DFT results

crystal	space group	system	measured	method	remark	result
InB6P7	Fmm2	-	-	PBE+D3(BJ)	-	volume per atom 16.7 Å³ per atom
zinc blende ZnSe	F-43m, #216	ε_[110] = +2.4%, uniaxial	unstrained ZnSe (F-43m): band gap = 2.8 eV (bulk)	DFT (PBE)	-	calculated electronic band gap 1.08 eV
A15 Ta3Au	-	under biaxial strain of +1.5% in the (001) plane, other dimensions fixed	-	DFT (PBEsol)	-	electronic DOS in a window of about ±0.2 eV centered on the Fermi energy 1.424 states/eV per atom; strain-induced change in total energy 12.51 meV/atom; mean biaxial stress (tension positive) 7.464 GPa
rhombohedral BaTiO3	R3m	+2% uniaxial strain along [0001], other dimensions held	unstrained BaTiO3 (R3m): highest zone-centre phonon = 522 cm⁻¹ (single crystal, Raman scattering)	DFT (PBE)	without LO-TO splitting	highest phonon wavenumber at q = 0 (without LO–TO splitting) 564 1/cm
Cu2AlB2	Cmmm, #65	-	-	DFT (PBE)	-	electronic DOS in a window of about ±0.2 eV centered on the Fermi energy 0.297 states/eV per atom
Hf2MoRu3Si3	Amm2, #38	-	-	DFT (PBEsol)	doubtful: the average over energy may be far from the value at the Fermi level itself, and can even change the other way	electronic DOS in a window of about ±0.2 eV centered on the Fermi energy 0.579 states/eV per atom
ordered Ge0.3Si0.7	Cm, #8	biaxially strained by -2% in the (100) plane	-	DFT (PBE)	-	length of lattice vector a 13.03 Å; cell length b 3.850 Å; lattice parameter c 9.430 Å; density 3.310 g/cc; mean distance to the closest neighbouring atom 2.361 Å; d_min(Ge–first shell) 2.385 Å
Ca4NSbBr2	I-4m2, #119	at 4 gigapascals	-	GLLB-SC	-	CBM effective mass 0.40 m0
BaSrTi2O6	Pmm2	-	BaSrTi2O6 (alloy, Pm-3m): band gap = 3.46 eV (film, optical absorption edge)	DFT (PBE)	-	calculated electronic band gap 1.89 eV
Ta4W4SiCN4	C222, #21	-	-	MACE-MPA-0 (machine-learned potential)	without LO-TO splitting	highest phonon wavenumber at q = 0 (without LO–TO splitting) 667 1/cm
ordered Zr0.5Ti0.5H	Pmmm, #47	ε_[010] = +2%, uniaxial	-	DFT (PBEsol)	-	electronic DOS in a window of about ±0.2 eV centered on the Fermi energy 0.594 states/eV per atom; avg. Fermi velocity v_F 2.840 10⁵ m/s; strain-induced change in total energy 1.567 meV/atom; σ_uniaxial (tensile > 0) 2.469 GPa
Ba3C	P63/mcm, #193	biaxially strained by +1% in the (0001) plane	-	r2SCAN meta-GGA	-	calculated electronic band gap 0.00 eV
BaHg	Pm-3m, #221	biaxially strained by +2% in the (001) plane	-	DFT (PBE)	doubtful	strain-induced change in total energy 4.077 meV/atom
ZrVS2Se2	Pm	+2% uniaxial strain along [001]	-	PBE+D3(BJ)	-	length of lattice vector a 5.728 Å; cell length b 3.465 Å; lattice parameter c 6.151 Å; density 4.954 g/cc; mean distance to the closest neighbouring atom 2.462 Å; d_min(Se–first shell) 2.534 Å
ordered Hf0.5Ti0.5N	P-6m2, #187	shear strain of +1.5% between the [11-20] and [1-100] directions	-	r2SCAN meta-GGA	-	electronic DOS in a window of about ±0.2 eV centered on the Fermi energy 0.277 states/eV per atom; strain-induced change in total energy 1.408 meV/atom; shear stress 2.884 GPa
1T-NiTe2	P-3m1	-	-	DFT (PBEsol)	-	electronic DOS in a window of about ±0.2 eV centered on the Fermi energy 0.531 states/eV per atom; avg. Fermi velocity v_F 6.008 10⁵ m/s; directionally averaged bare plasma frequency 5.380 eV; intraband plasma frequency ω_p (E ∥ ab) 5.462 eV; free-carrier plasma energy in the c direction 5.213 eV; ρ × λ (directional average) 12.56 10⁻¹⁶ Ω m²
orthorhombic calcium dihydride	-	biaxially strained by -2.4% in the (010) plane	unstrained CaH2 (Pnma): volume = 11.98 Å³/atom (diffraction)	DFT (PBE)	-	volume per atom 11.5 Å³ per atom
AlSiGeTaO8	I-4m2, #119	biaxially strained by +0.5% in the (001) plane	-	r2SCAN meta-GGA	-	length of lattice vector a 6.287 Å; lattice parameter c 6.146 Å; density 5.968 g/cc; mean distance to the closest neighbouring atom 1.730 Å; d_min(Ge–first shell) 1.758 Å; largest Ge–ligand distance in the first coordination shell 1.758 Å
BiSbTe3	C2, #5	-	-	WC	-	E_f -0.06 eV/atom
ordered Cd0.4Hg0.4Zn0.2Te	R3m, #160	biaxially strained by -0.75% in the (0001) plane	-	Stillinger-Weber (force field)	-	volume per atom 32.3 Å³ per atom
ordered Zr0.5Ti0.5SSe	-	2D slab	-	DFT (PBEsol)	-	mean distance to the closest neighbouring atom 2.482 Å; geometric thickness (center to center of the outermost atoms) 3.190 Å; length of lattice vector a 3.552 Å; cell length b 6.159 Å; average distance from the Ti site to its 6 nearest neighbors 2.495 Å
Sb6STe8	-	2D slab	-	DFT (PBEsol)	-	E_vac − E_VBM 4.91 eV
hexagonal cadmium(II) selenide	-	-	C11 = 74 GPa (single crystal, 298 K), C12 = 46.1 GPa (wurtzite), C13 = 39.3 GPa (at room temperature, on a single crystal), C33 = 83.6 GPa (hexagonal, single crystal, constant electric field), C44 = 13.15 GPa (single crystal, 300 K)	SCAN	-	second-order elastic constant C11 -92.38 GPa; second-order elastic constant C12 208.6 GPa; second-order elastic constant C13 38.75 GPa; second-order elastic constant C33 81.36 GPa; second-order elastic constant C44 12.00 GPa
Pb3ZrTi2O9	Cmmm, #65	at 5 gigapascals	-	r2SCAN meta-GGA	-	calculated electronic band gap 2.41 eV
elemental tantalum	Fm-3m, #225	-	Ta (P-421m): volume = 18.44 Å³/atom (295 K, diffraction)	DFT (PBE)	-	volume per atom 18.8 Å³ per atom
ZrVN2	P-3m1	-	-	DFT (PBEsol)	-	length of lattice vector a 2.937 Å; lattice parameter c 5.508 Å; density 6.870 g/cc; mean distance to the closest neighbouring atom 2.136 Å; d_min(V–first shell) 2.084 Å; largest V–ligand distance in the first coordination shell 2.084 Å
InSn3	Fm-3m, #225	ε_[111] = +1.6%, uniaxial	-	r2SCAN meta-GGA	-	length of lattice vector a 7.572 Å; density 7.210 g/cc; mean distance to the closest neighbouring atom 3.256 Å; d_min(Sn–first shell) 3.252 Å; largest Sn–ligand distance in the first coordination shell 3.357 Å; avg. transverse strain ε_T -1.040 %
Co6PtNi	P-6m2, #187	ε_[11-20] = +2%, uniaxial	-	DFT (PBEsol)	-	avg. transverse strain ε_T -0.583 %
RuNbN2	P3m1	at 9 GPa	-	BLYP	-	calculated electronic band gap 0.00 eV
VSiO4	I41md, #109	-	-	revTPSS	doubtful	hole effective mass (harmonic mean over directions) 5.879 m0
yttrium(III) oxide	R-3c, #167	-	Y2O3 (Ia-3): volume = 14.87 Å³/atom (diffraction)	SevenNet-l3i5+D3(BJ) (machine-learned potential)	-	volume per atom 14.7 Å³ per atom
Ti5SiN8	I-4, #82	+2% strain along the [100] axis, no transverse cell relaxation	-	DFT (PBE)	-	calculated electronic band gap 1.14 eV